First-principles data

Cs₂Au₂I₃Br₃ [Fmm2]
functional: SevenNet-l3i5 (machine-learned potential)
volume: 40.2 Å^3/atom

Ge₄STeSe₂ [Pm], Bi_{Ge} center (site 2 of 4), 1 of 16 replaced
functional: rVV10
lattice parameter along the a axis: 4.631 angstrom
unit-cell parameter b: 3.964 angstrom
unit-cell parameter c: 11.32 angstrom
average distance from the dopant atom to the nearest neighboring atom: 2.777 angstrom
volume change per atom: 1.207 %

HfSn2GeO8 [Cmm2], Bi substituting for Sn (site 1 of 2), 1 in 4
functional: mBJ
remark: doubtful
net μ_spin per cell: 0.500 μ_B
largest on-site spin moment: 0.080 μ_B

SnGe₃SSe₃ [Pm], Bi_{Se} center (next to 2 Ge and 1 Sn), 1 of 12 replaced
functional: LDA
remark: doubtful: it includes the strain energy of another functional's geometry
substitution energy E_sub: 1.60 eV

CdI2-type HfSe₂, neutral V_{Se} center, 27 atoms/cell
functional: PBE+D3(BJ)
computed max. energy gap near EF: 0.703 eV
computed ε(lowest unoccupied) − ε(highest occupied): 0.000 eV
measured: undoped HfSe2 (P-3m1): band gap 1.1 eV

(110)-oriented half-Heusler TiCoSb surface, 12.5 Å slab
functional: WC
computed Eg: 0.25 eV

Ba₃NBi [Pm3̄m]
functional: HSE06
computed Eg: 0.56 eV

PtNi₃GeSi [P3m1]
functional: r2SCAN
mean density of states in a window of roughly ±0.4 eV centred on EF: 0.437 states/eV per atom